First-principles data

GGA-PBE run on ZrMoC2 (R-3m), -3.6% strain along [0001], no Poisson relaxation finished: average DOS within approximately ±0.2 eV of the Fermi level = 0.345 states/eV per atom, average Fermi velocity = 4.851 10⁵ m/s, elastic strain energy = 25.62 meV atom⁻¹, uniaxial stress (tension positive) = -19.89 GPa
HSE run on Sc2Ge2Se5 (P-3m1) finished: theoretical bandgap energy = 1.2 eV
LDA run on SbTaS4 (P-6m2) (remark: without LO-TO splitting) finished: maximum zone-center phonon frequency (no LO-TO splitting) = 389 cm^-1
rev-vdW-DF2 run on ZrTiS4 (P3m1) finished: volume per atom = 21 Å3/atom
GGA-PBE run on Mg3ZnO4 (P4/mmm) finished: theoretical minimum direct energy gap = 3.607 eV
Stillinger-Weber (force field) run on Hg6S2SeTe3 (Cm) finished: arithmetic mean of the Voigt and Reuss shear moduli = 16.74 GPa, Young's modulus (Voigt–Reuss–Hill average) = 45.19 GPa
rev-vdW-DF2 run on ordered W0.75Mo0.25Te2 (Imm2) finished: D_calc = 9.077 g/cm^3, ⟨d_NN⟩ = 2.735 Å, cell parameter a = 3.537 Å, cell parameter along the b axis = 28.19 Å, c-axis length = 6.123 Å, avg. NN distance at the Te site (3 neighbors) = 2.735 Å
LDA+U run on MgCoTi2O6 (R3), +3.6% uniaxial strain along [1-100], other dimensions held finished: maximum site-projected spin moment = 2.699 Bohr magnetons
r2SCAN+rVV10 run on ordered Mo0.25W0.75S2 (Imm2) (remark: doubtful) finished: conduction-band effective mass = 0.58 m0
PBE+D3(BJ) run on ordered InSe0.5S0.5 (Pmn21) (remark: doubtful: it includes the strain energy of another functional's geometry) finished: ΔE_f = -0.5 eV/atom
GGA-PBE run on Pb3HfTi2O9 (P4/mmm) finished: ΔE_f = -2.4 eV/atom
EAM (force field) run on ZrMoCo6 (Pmm2) finished: lowest zone-center optical phonon frequency (negative if imaginary) = 52.12 cm^-1
LDA+U run on Li2CoCl4 (Cmmm), +1.6% uniaxial strain along [100] finished: maximum site-projected spin moment = 2.614 Bohr magnetons; vs experimental value: Li2CoCl4 (Cmmm): ordered moment 2.19 μB (for Co, in a crystal that orders only below 7 K, at 3.5 K, by neutron diffraction, on a powder)
PET-OMat-S (machine-learned potential) run on cadmium selenide (CdSe) (F-43m), fixed CdS cell finished: bulk modulus K = 81 GPa; vs experimental value: unstrained CdSe (P63mc): bulk modulus 55 GPa
PBE0 run on ordered Ge0.5Sn0.5C (P-6m2) finished: theoretical bandgap energy = 2.2 eV
WC run on wurtzite ZnTe (P63mc) finished: theoretical minimum direct energy gap = 1.221 eV; vs experimental value: ZnTe (P63mc): band gap 2.3 eV (nanostructure, micro-photoluminescence of single nanowires at room temperature)